W2MoO9 (space group Cmmm)
functional: PET-OMat-S (machine-learned potential)
bulk modulus K: 164 GPa

SnSi2Ge3 (space group P3m1, #156)
functional: GFN1-xTB (tight binding)
lowest optical-branch frequency at the BZ center (negative for an imaginary mode): 24.92 cm⁻¹

NiRu (space group P4/mmm, #123), +1.5% uniaxial strain along [100]
functional: PET-OMat-S (machine-learned potential)
lowest optical-branch frequency at the BZ center (negative for an imaginary mode): 179.3 cm⁻¹

Ru3VZr2Si3 (space group Amm2, #38)
functional: PET-OMat-S (machine-learned potential)
formation enthalpy: -0.77 eV/atom

LaPd2Ga3 (space group P6/mmm)
functional: GGA-PBE
cell volume per atom: 18.9 Å³/atom
experiment: volume 18.29 Å³/atom (diffraction)

δ-niobium(III) nitride
functional: GGA-PBE
electronic DOS in a window of about ±0.2 eV centered on the Fermi energy: 0.435 states/eV per atom
average Fermi velocity: 8.937 10⁵ m/s

SiO2 (space group Pccn)
functional: GGA-PBEsol
a: 4.734 angstrom
b: 8.095 angstrom
unit-cell edge length c: 8.642 angstrom
crystal density: 2.410 g/cm³
mean nearest-neighbour distance: 1.616 angstrom
experiment: SiO2 (phase not stated): density 2.66 g/cm³ (specific gravity)

cubic perovskite cesium calcium tribromide
functional: CHGNet 0.3.0 (machine-learned potential)
bulk modulus K: 18 GPa

ordered IrGe0.25Si0.75 (space group R3, #146)
functional: PET-OMat-S (machine-learned potential)
cell volume per atom: 14.0 Å³/atom

14H-SiC (space group P3m1), -1.5% biaxial strain in the (10-10) plane
functional: PBE0@PBE
theoretical band gap: 3.27 eV
experiment: unstrained SiC (α, P63mc): band gap 3.03 eV (0 K, indirect)

ordered TiS0.5Se1.5 (space group P3m1, #156)
functional: PBE+D3(BJ)
formation enthalpy: -1.19 eV/atom

Zr2CaBaO6 (space group Imm2, #44)
functional: r²SCAN
theoretical band gap: 4.28 eV

Ni4SiGe3 (space group I4mm)
functional: GGA-PBE
a: 4.645 angstrom
unit-cell edge length c: 9.641 angstrom
crystal density: 7.677 g/cm³
mean nearest-neighbour distance: 2.372 angstrom

ScGe2SbSe5 (space group P3m1, #156), -2.25% biaxial strain in the (0001) plane
functional: rev-vdW-DF2
remark: doubtful: the gap is so narrow that the bands may be inverted
harmonic mean of the directional hole effective masses: 0.823 m0

RuTiO4 (space group Cmmm)
functional: revPBE
theoretical band gap: 0.00 eV

HgPbTe2 (space group R-3m, #166)
functional: PET-OMat-S (machine-learned potential)
lowest optical-branch frequency at the BZ center (negative for an imaginary mode): 26.49 cm⁻¹